Calculated properties

When Ca₂Pt₂In [C2/c, no. 15] (+1.5% (100) biaxial strain) is calculated with r2SCAN meta-GGA, the cell volume per atom is 23 Å3/atom.
We ran PET-OMat-S (machine-learned potential) on CuInSn [F4̄3m, no. 216] and found that its cell volume per atom is 22 Å3/atom.
When Cr₂Pt₉Cu [P4/mmm, no. 123] is calculated with MACE-MPA-0 (machine-learned potential), the cell volume per atom is 15 Å3/atom.
When K₂CaCl₄ [I4/mmm, no. 139] is calculated with MS-B86bl, the cell volume per atom is 35 Å3/atom.
When γ-La is calculated with PET-OMat-S (machine-learned potential), the cell volume per atom is 39 Å3/atom. Measurements on La (Fm-3m) find a volume of 37.30 Å³/atom (diffraction).
We ran rVV10 on body-centered cubic Ar (under 6 GPa pressure) and found that its cell volume per atom is 24 Å3/atom.
When D019 WCo₃ (+1.2% (0001) biaxial strain) is calculated with r2SCAN meta-GGA (remark: doubtful), the cell volume per atom is 12 Å3/atom. As measured, unstrained WCo3 (P63/mmc) has a volume of 11.69 Å³/atom (diffraction).
When Hf₂GaC [R3m, no. 160] (under 6 GPa pressure) is calculated with SCAN+rVV10, the cell volume per atom is 15 Å3/atom.
We ran mBEEF on Sr3Ta2TiO9 [P-3m1] and found that its cell volume per atom is 13 Å3/atom.
We ran vdW-DF2 on Al2LaSi2 [P4/mmm] and found that its cell volume per atom is 21 Å3/atom.
We ran rVV10 on GeHBr₃ [P6₃, no. 173] and found that its cell volume per atom is 29 Å3/atom.
When RbMnSe₂ [I4̄m2, no. 119] is calculated with PET-OMat-S (machine-learned potential), the cell volume per atom is 29 Å3/atom.
When cubic TiS₂ (uniaxial strain ε = -2.4% along [001]) is calculated with GFN1-xTB (tight binding), the cell volume per atom is 19 Å3/atom. Measurements on unstrained TiS2 (C2/m) find a volume of 39.12 Å³/atom (diffraction).
We ran CHGNet 0.3.0 (machine-learned potential) on CoNiFeCu [Pmm2, no. 25] (+1.5% (001) biaxial strain) and found that its cell volume per atom is 11 Å3/atom.
When MgAl₂Se₄ [Ima2, no. 46] (chemically ordered, Ima2) is calculated with BEEF-vdW, the cell volume per atom is 26 Å3/atom.
We ran r2SCAN+D4 on C₁₀H₂I₂O₂S₂ [P2₁/c, no. 14] (under 4.5 GPa pressure) and found that its cell volume per atom is 13 Å3/atom. Measurements on C10H2I2O2S2 (P21/c) at ambient pressure find a volume of 16.37 Å³/atom (93 K, diffraction).
We ran DFT-LDA on FeCoPt [P6₃/mmc, no. 194] (under 3 GPa pressure) and found that its cell volume per atom is 12 Å3/atom.
When Al₂Ge₂O₇ [P4₃2₁2, no. 96] is calculated with MACE-MPA-0 (machine-learned potential), the cell volume per atom is 11 Å3/atom. In the lab, Al2Ge2O7 (C2/c) shows a volume of 11.39 Å³/atom (diffraction).
When W₂ZrS₅Te [P3m1, no. 156] is calculated with SCAN+rVV10, the cell volume per atom is 20 Å3/atom.
When TiWO₅ [Amm2, no. 38] (-2% (010) biaxial strain) is calculated with DFT (PBEsol), the cell volume per atom is 13 Å3/atom.
We ran r2SCAN meta-GGA on CuNb₂O₆ [P4₂/mnm, no. 136] and found that its cell volume per atom is 11 Å3/atom. Experiment gives CuNb2O6 (Pbcn) a volume of 11.26 Å³/atom (diffraction).
We ran PET-OMat-S (machine-learned potential) on Ca₂Co₂N₃ [C2/m, no. 12] and found that its cell volume per atom is 13 Å3/atom.
When Ti₅Ta [Amm2, no. 38] is calculated with DFT (PBEsol), the cell volume per atom is 17 Å3/atom.
When Nb₄ZrSTe₉ [Cm, no. 8] is calculated with rVV10, the cell volume per atom is 28 Å3/atom.
We ran r2SCAN meta-GGA on Pb3Sn3S4Se2 [P3m1] (-2% uniaxial strain along [11-20]) (remark: doubtful: the cells may differ in a second way, such as a distortion that only some of them made, so their differences needn't come from the stated change) and found that its cell volume per atom is 27 Å3/atom.
We ran SevenNet-0 (machine-learned potential) on Y₄PdO₇ [C2/m, no. 12] and found that its cell volume per atom is 14 Å3/atom.
When Rn [P6₃/mmc, no. 194] is calculated with HSE06+D3 (remark: doubtful: two programs disagree under rVV10), the cell volume per atom is 77 Å3/atom.
We ran rVV10 on C₂₆H₁₆Se₂ [P2/c, no. 13] and found that its cell volume per atom is 11 Å3/atom.
When MnFeCo₃Ni₂Pd [C2/c, no. 15] is calculated with r2SCAN meta-GGA, the cell volume per atom is 12 Å3/atom.
When Ca₂CdAuZn₄ [Pm, no. 6] is calculated with PET-MAD-S 1.6 (machine-learned potential), the cell volume per atom is 20 Å3/atom.
We ran HSE06+D3 on TeAsI [P3m1] and found that its cell volume per atom is 32 Å3/atom.
We ran DFT (PBEsol) on InGeTe₂ [Fd3̄m, no. 227] and found that its cell volume per atom is 27 Å3/atom.